Simulation summary

| Crystal | Symmetry | Method | Result | experiment |
|---|---|---|---|---|
| lutetium hafnate | P1 | HSE06 | volume 12.5 A^3/atom | - |
| K2MnCl3 | C2/m | r²SCAN+U+rVV10 | density 2.20 g/cc; energy above the convex hull of competing phases 206 meV per atom | - |
| cupric sulfide | P4/nmm | r²SCAN+rVV10 | formation enthalpy -0.12 eV/atom | CuS (P63/mmc): formation enthalpy = -53.1 kJ/mol (298 K) |
| YNiSi2 | Cmcm | r2SCAN | formation enthalpy -0.69 eV/atom | - |
| Ni2CoAl | P4/mmm | r2SCAN | density 7.53 g/cc; energy above the convex hull of competing phases 62 meV per atom; atomization energy per atom 4.73 eV/atom; total DOS at the Fermi energy 0.58 per eV per atom | - |
| BaI6 | P4/mcc | PBE | net magnetic moment μ 0.00 μB per atom | - |
| half-Heusler TiPtSn | - | PBE | bulk elastic modulus 137 GPa | - |
| KLaCrRuO6 | F-43m | r2SCAN | formation enthalpy -2.28 eV/atom | - |
| lithium beryllium silicate | Pc | HSE06 | volume 8.8 A^3/atom | volume = 8.88 Å³/atom (diffraction) |
| KEuTa2O6 | Fm-3m | r2SCAN | bulk elastic modulus 208 GPa | - |
| BPH3F5 | R3 | r²SCAN+D4 | density 2.18 g/cc; energy above the convex hull of competing phases -29 meV per atom | - |
| NiAuO2 | P63/mmc | r²SCAN+rVV10 | volume 11.2 A^3/atom | - |
| V3AsN | Cmcm | r2SCAN | formation enthalpy -0.86 eV/atom | - |
| MgTiCu2 | I4/mmm | r2SCAN | density 5.72 g/cc; energy above the convex hull of competing phases 62 meV per atom; atomization energy per atom 3.61 eV/atom; total DOS at the Fermi energy 0.61 per eV per atom | - |
| NaPN2 | R-3m | HSE06 | calculated E_g (direct) 5.55 eV | - |
| NiTi4N3 | P63/mmc | PBE | bulk elastic modulus 217 GPa | - |
| Pb3GeO5 | P21 | PBE | density 7.85 g/cc; energy above the convex hull of competing phases 26 meV per atom; atomization energy per atom 4.43 eV/atom | - |
| Ni3Ru2Re2O12 | C2/m | PBE | bulk elastic modulus 237 GPa | - |
| Th3Se2S4 | P3m1 | r²SCAN+rVV10 | density 5.87 g/cc; energy above the convex hull of competing phases 229 meV per atom; atomization energy per atom 6.13 eV/atom | - |
| Ba3(BO3)2 | C2/c | PBEsol | volume 15.9 A^3/atom | - |
| CaLu3Ni2Ge6 | P6/mmm | r2SCAN | net magnetic moment μ 0.00 μB per atom | - |
| PbVO(BO3) | Pnma | r2SCAN | density 6.25 g/cc; energy above the convex hull of competing phases 5 meV per atom; atomization energy per atom 5.86 eV/atom | - |
| YAuO2 | P63/mmc | HSE06 | volume 16.5 A^3/atom | - |
| ordered Ba0.5Sr0.5TcO3 | Fm-3m | HSE06 | volume 12.7 A^3/atom | - |